Task: estimate the BLYP result for hexagonal HfVCN in P-6m2 (remark: doubtful: it includes the strain energy of another functional's geometry).
Answer: energy of formation -0.9 eV per atom

Q: What does LAK give for rhombohedral Ca3Zn3Bi2SbH3 in R3 (remark: doubtful: it includes the strain energy of another functional's geometry)?
A: The energy of formation is -0.5 eV per atom.

Task: estimate the vdW-DF3-opt1 result for cubic RbCs2As in Fm-3m.
Answer: energy of formation -0.3 eV per atom

Q: What does rev-vdW-DF2 give for triclinic H2GaBr5 in P1 (remark: doubtful: it includes the strain energy of another functional's geometry)?
A: The energy of formation is -0.7 eV per atom.

Q: What does LDA give for sulvanite-type Cu3VTe4?
A: The energy of formation is -0.2 eV per atom.

Q: What does r²SCAN give for tetragonal Hf8Fe3Ni in P422?
A: The energy of formation is -0.1 eV per atom.

Q: What does PET-OMat-S (machine-learned potential) give for tetragonal Ni2Si in P4/nmm?
A: The energy of formation is -0.5 eV per atom.
Experiment gives Ni2Si (Pnma) a formation enthalpy of -141 kJ/mol (thermochemical value of Oelsen and Samson-Himmelstjerna).

Q: What does MS0 give for monoclinic In2Ga5Sb4As3 in Cm (remark: doubtful: it includes the strain energy of another functional's geometry)?
A: The energy of formation is -0.2 eV per atom.